With DFT-PBEsol, we obtain for Mn3BiO8 (space group R-3m) a largest atomic spin magnetic moment of 2.746 μ_B.
Calculations on monoclinic Li₃Ni₂O₆Sb (space group C2/m) (C2/m ordered phase, 67% dissimilar pairs) with HSEsol yield a largest atomic spin magnetic moment of 1.686 μ_B. Measurements on Li3Ni2O6Sb (C2/m) find an ordered moment of 1.62 μB (for Ni, at a low temperature, by neutron diffraction, on a powder).
With DFT-r2SCAN, we obtain for tetragonal LiCu₂CrO₃ (lithium copper chromium oxide) (space group P4₂/mnm) a largest atomic spin magnetic moment of 3.300 μ_B.
With PBE+U, we obtain for monoclinic ordered Na₀.₇₅Li₀.₂₅NiF₃ (space group Pm) a largest atomic spin magnetic moment of 1.830 μ_B.
With DFT-PBEsol, we obtain for tetragonal HfWTi₂O₈ (hafnium tungsten titanium oxide) (space group P-4m2) (+2% (110) biaxial strain) a largest atomic spin magnetic moment of 0.498 μ_B.
Calculations on a two-dimensional structure of Br₂CoCrS₂ (strained +0.5% along both in-plane axes) with DFT-PBE yield a largest atomic spin magnetic moment of 2.665 μ_B, a total energy per atom referenced to zero strain of 0.360 meV/atom and a mean in-plane 2D stress (positive = tensile) of 0.543 N/m.
With DFT-PBEsol, we obtain for Cs4CrPtF12 (space group R-3m) a largest atomic spin magnetic moment of 2.050 μ_B.
Calculations on cubic FeIn₂S₄ (iron indium sulfide) (space group Fd-3m) with DFT-HSE06 yield a largest atomic spin magnetic moment of 3.393 μ_B.
Calculations on diaboleite (Cl₂CuH₄O₄Pb₂) (-2% (001) biaxial strain) with DFT-PBEsol (remark: doubtful) yield a largest atomic spin magnetic moment of 0.600 μ_B and a total energy per atom referenced to zero strain of 4.125 meV/atom.
Calculations on tetragonal CrN (chromium nitride) (space group I4/mmm) ([110], [001] shear strain component = +0.75%) with DFT-r2SCAN yield a largest atomic spin magnetic moment of 2.655 μ_B, a total energy per atom referenced to zero strain of 0.292 meV/atom and a tangential stress of 0.994 GPa. As measured, unstrained CrN (phase not stated) has an ordered moment of 2.4 μB (for Cr, 77 K).
Calculations on Ca6MnN5 (space group P63/mcm) (spins ferromagnetic) with DFT-r2SCAN yield a largest atomic spin magnetic moment of 1.888 μ_B.
With revTPSS, we obtain for hexagonal close-packed Ni (AFM stacking of FM (11-20) layers) a largest atomic spin magnetic moment of 0.215 μ_B. Experimentally, Ni (Fm-3m) has an ordered moment of 0.6 μB (for Ni, reduced to saturation at 0 K).
Calculations on VSe (space group Cmcm) (+0.75% shear strain between [010] and [001]) with RPBE yield a largest atomic spin magnetic moment of 2.220 μ_B.
With RPBE, we obtain for rhombohedral ScBiFe₂O₆ (scandium bismuth iron oxide) (space group R3) a largest atomic spin magnetic moment of 3.780 μ_B.
Calculations on cubic La₆Ni₆P₁₇ (lanthanum nickel phosphide) (space group I-43m) with DFT-PBE yield a largest atomic spin magnetic moment of 0.000 μ_B.
With SCAN, we obtain for hexagonal FeO₃Y (space group P6₃/mmc) (+1.5% (0001) biaxial strain) (remark: not the ground state) a largest atomic spin magnetic moment of 4.125 μ_B.
With SCAN, we obtain for Fe (space group Fm-3m) (remark: doubtful) a largest atomic spin magnetic moment of 2.885 μ_B. Measurements on Fe (fcc, Fm-3m) find an ordered moment of 0.7 μB (for Fe, metastable fcc phase).
With DFT-r2SCAN, we obtain for cubic K₃FeF₆ (potassium iron fluoride) (space group Fm-3m) a largest atomic spin magnetic moment of 4.268 μ_B.
With DFT-r2SCAN, we obtain for Ca4Ni2O7 (space group Cmce) a largest atomic spin magnetic moment of 0.870 μ_B.
With DFT-r2SCAN, we obtain for rhombohedral SrPb₂V₆O₁₈ (strontium lead vanadium oxide) (space group R3m) a largest atomic spin magnetic moment of 0.000 μ_B.
Calculations on O3-CrKS₂ (in the unit cell of KTiS₂) with DFT-PBE yield a largest atomic spin magnetic moment of 2.957 μ_B. As measured, unstrained CrKS2 (R-3m) has an ordered moment of 3.04 μB (powder, for Cr, neutron diffraction).
Calculations on NaLiNi2O3 (space group P212121) with DFT-r2SCAN yield a largest atomic spin magnetic moment of 1.570 μ_B.
With DFT-r2SCAN, we obtain for hexagonal Ba₂SrCo₃O₆ (barium strontium cobalt oxide) (space group P6₃22) a largest atomic spin magnetic moment of 2.440 μ_B.
With PBE+U, we obtain for monoclinic TiVO₄ (titanium vanadium oxide) (space group P2₁/m) (under biaxial strain of -4.5% in the (100) plane, other dimensions fixed) a largest atomic spin magnetic moment of 1.005 μ_B.
Calculations on orthorhombic FeHf₂NbO₈ (iron hafnium niobium oxide) (space group Cmm2) with DFT-r2SCAN yield a largest atomic spin magnetic moment of 3.986 μ_B.
With DFT-PBE, we obtain for cubic Lu-Ni-Cd compound Lu₄NiCd (space group F-43m) a largest atomic spin magnetic moment of 0.000 μ_B.
With DFT-HSE06, we obtain for tetragonal La₂FeScO₆ (lanthanum iron scandium oxide) (space group P4/mmm) (pressure: 10 GPa) (remark: doubtful) a largest atomic spin magnetic moment of 2.554 μ_B.
With rev-vdW-DF2, we obtain for BiFeO3 (space group P4mm) (+1.6% biaxial strain in the (001) plane) a largest atomic spin magnetic moment of 3.671 μ_B, a total energy per atom referenced to zero strain of 3.855 meV/atom and an average of the two in-plane principal stresses (tension taken as positive) of 2.990 GPa. In experiments on unstrained BiFeO3 (rhombohedrally distorted perovskite, R3c), the ordered moment is 4.11 μB (single crystal, for Fe).
Calculations on monoclinic MgMnOSe (space group Pm) (-1% (010) biaxial strain) with DFT-PBE yield a largest atomic spin magnetic moment of 3.891 μ_B, a total energy per atom referenced to zero strain of 1.548 meV/atom and an average of the two in-plane principal stresses (tension taken as positive) of -1.624 GPa.
With DFT-r2SCAN, we obtain for a two-dimensional structure of BrOV a largest atomic spin magnetic moment of 1.534 μ_B.
With r²SCAN+D3(BJ), we obtain for VOCl (space group Pmmn) (-0.8% biaxial strain in the (001) plane) a largest atomic spin magnetic moment of 1.875 μ_B, a total energy per atom referenced to zero strain of 1.450 meV/atom and an average of the two in-plane principal stresses (tension taken as positive) of -1.630 GPa. Experiment gives unstrained VOCl (orthorhombic, Pmmn) an ordered moment of 1.48 μB (for V, 4 K).
With SCAN, we obtain for monoclinic FeNiO₂ (iron nickel oxide) (space group C2/m) (+1% strain applied along the [010] axis) a largest atomic spin magnetic moment of 3.495 μ_B.